Simulation summary

Crystal; Symmetry; experiment; Method; Result
B2CaRu2; C2/c, #15; -; DFT (r2SCAN); "mean Bader basin volume (Ca) 12.8 Å³; mean Bader basin volume (Ru) 18.7 Å³; mean Bader basin volume (B) 10.1 Å³"
CeCoIn5; P4/mmm, #123; -; DFT (r2SCAN); "colour CIELAB (L*) 82; colour CIELAB (a*) -1; colour CIELAB (b*) 2; colour CIELAB (C*) 2"
Br2ClNaPb; Cmcm, #63; -; r2SCAN+rVV10; formation energy -1.48 eV per atom
GeSiZr2; P21/m, #11; -; DFT (r2SCAN); "elastic constant (C11) 290 GPa; elastic constant (C12) 72.3 GPa; elastic constant (C13) 75.7 GPa; elastic constant (C22) 239 GPa; elastic constant (C23) 112 GPa; elastic constant (C33) 222 GPa"
CuIn2Pd3; P4/mmm, #123; -; DFT (r2SCAN); bulk modulus 145 GPa
AuO8P2Sb; C2/m, #12; -; DFT (r2SCAN); formation energy -1.75 eV per atom
HfNa4O4; P-1, #2; -; DFT (r2SCAN); "nearest neighbours (Hf–O) 1.95 Å; nearest neighbours (Na–O) 2.29 Å"
Bi2Cs4RbTl; P-6m2, #187; -; r2SCAN+rVV10; "nearest neighbours (Rb–Bi) 3.59 Å; nearest neighbours (Tl–Bi) 3.59 Å; nearest neighbours (Cs–Cs) 3.94 Å"
DyCo2B2; I4/mmm; -; DFT (r2SCAN); states at the Fermi level 0.28 per eV per atom
In4Sn3O12; P1; In4Sn3O12 (R-3): optical gap 3.5 eV (rough estimate from transmission spectrum, degenerate n-type sputtered film, optical transmission); GW (G0W0 from r2SCAN); "computed least direct gap 3.07 eV; quasiparticle weight at valence top 0.76; quasiparticle weight at conduction bottom 0.83; computed band gap with spin-orbit coupling 3.03 eV; computed least direct gap with spin-orbit coupling 3.07 eV"
Pb3Cu3(PO4)4; C2/c; -; r2SCAN+U; magnetisation 0.033 T
Ag5Cu; Cm, #8; -; DFT (r2SCAN); formation energy 0.07 eV per atom
CaF8Li2Zr; I-4, #82; -; DFT (r2SCAN); "electron density of states mass 32 m_e; effective density of conduction states at 300 K 4.5e+21 per cm³; distance to the next conduction band 0.98 eV; hole mass 10 m_e; hole density of states mass 21 m_e; effective density of valence states at 300 K 2.4e+21 per cm³"
CaHg4F12; I4/mmm; -; DFT (r2SCAN); "interband ε2 (0.5 eV) 4.1; interband ε2 (0.75 eV) 3.6; interband ε2 (1 eV) 1.0; interband ε2 (1.25 eV) 0.55; interband ε2 (1.5 eV) 0.26; interband ε2 (2 eV) 0.40"
Cu3Ga8Y3; Immm, #71; -; DFT (r2SCAN); "interband ε2 (3 eV) 21; interband ε2 (5 eV) 7.9"
Au6Mg5Mn; Immm, #71; -; DFT (r2SCAN); "nearest neighbours (Mn–Au) 2.79 Å; nearest neighbours (Mg–Au) 2.81 Å"
C3Ca2MgO9; P31c, #159; -; DFT (r2SCAN); bulk modulus 92 GPa
LiPaTe4Tl2; P2/m, #10; -; r2SCAN+rVV10; "electrons per atom (filled shells, Te 5s) 1.7; band centre from the valence band top (filled shells, Te 5s) -10.55 eV; electrons per atom (filled shells, Te 5p) 4.3; band centre from the valence band top (filled shells, Te 5p) -2.05 eV"
Ag2HfTe3; P21/m, #11; -; r2SCAN+rVV10; "hole density of states mass 2.5 m_e; effective density of valence states at 300 K 9.7e+19 per cm³; distance to the next valence band 0.31 eV"
Al2CeZn2; I4/mmm, #139; -; DFT (r2SCAN); states at the Fermi level 0.34 per eV per atom
CaCuF6K; Imma, #74; -; DFT (r2SCAN); "electron mass (along b) 2.2 m_e; electron mass (along c) 39 m_e"
hexagonal cadmium telluride; -; CdTe (F-43m): electron mass 0.096 m_e, electron mass 0.11 m_e (density-of-states); r2SCAN+rVV10; "electron mass (in the ab plane) 0.11 m_e; electron mass (along c) 0.094 m_e"
NpSc3Se8Tl4; R-3m, #166; -; r2SCAN+rVV10 shifted to the HSE06 gap; "computed onset above band gap 0.04 eV; onset of direct absorption at 10 per μm 1.80 eV; direct absorption at 589 nm 7.3 per μm; efficiency of an ideal solar cell 0.5 μm thick by direct absorption 31.2 %"
CMn2PY; Cmcm, #63; -; DFT (r2SCAN); "interband ε2 (3 eV) 14; interband ε2 (5 eV) 7.7"
Mg4Co7P6; Im-3m; -; DFT (r2SCAN); "electrons per atom (filled shells, Co 3d) 8.1; band centre from the Fermi level (filled shells, Co 3d) -1.98 eV; electrons per atom (filled shells, P 3p) 4.0; band centre from the Fermi level (filled shells, P 3p) -4.90 eV"
BaAuSb; P-6m2; -; r2SCAN+rVV10; "unscreened plasma energy of free electrons 1.43 eV; least unscreened plasma energy over polarisations 0.74 eV; lowest plasmon 10.70 eV; sunlight absorbed by an opaque piece 59 %; daylight through a 10 nm film 26 %; width of hyperbolic range 0.00 eV"
Cr3Mn3P2; C2, #5; -; DFT (r2SCAN); "elastic constant (C44) 77.9 GPa; elastic constant (C55) 60.6 GPa; elastic constant (C66) 47.5 GPa; elastic constant (C15) 10.8 GPa; elastic constant (C25) -7.7 GPa; elastic constant (C35) -4.6 GPa"
Sb4Y3Zr; P2/c, #13; -; r2SCAN+rVV10; states at the Fermi level 0.30 per eV per atom
Sr4Ga2Si5; P2/m; -; DFT (r2SCAN); formation energy -0.40 eV per atom
B8ScV3; P6/mmm, #191; -; DFT (r2SCAN); "elastic constant (C11) 666 GPa; elastic constant (C12) 89.0 GPa; elastic constant (C13) 107 GPa; elastic constant (C33) 478 GPa; elastic constant (C44) 243 GPa"
Au5Pd2Zn5; C2/m, #12; -; DFT (r2SCAN); "electrons per atom (filled shells, Pd 4d) 9.5; band centre from the Fermi level (filled shells, Pd 4d) -2.97 eV; electrons per atom (filled shells, Au 5d) 9.8; band centre from the Fermi level (filled shells, Au 5d) -5.00 eV; electrons per atom (filled shells, Zn 3d) 10; band centre from the Fermi level (filled shells, Zn 3d) -7.73 eV"
AgS; Cmcm, #63; -; hybrid DFT (HSE06); computed band gap 0.00 eV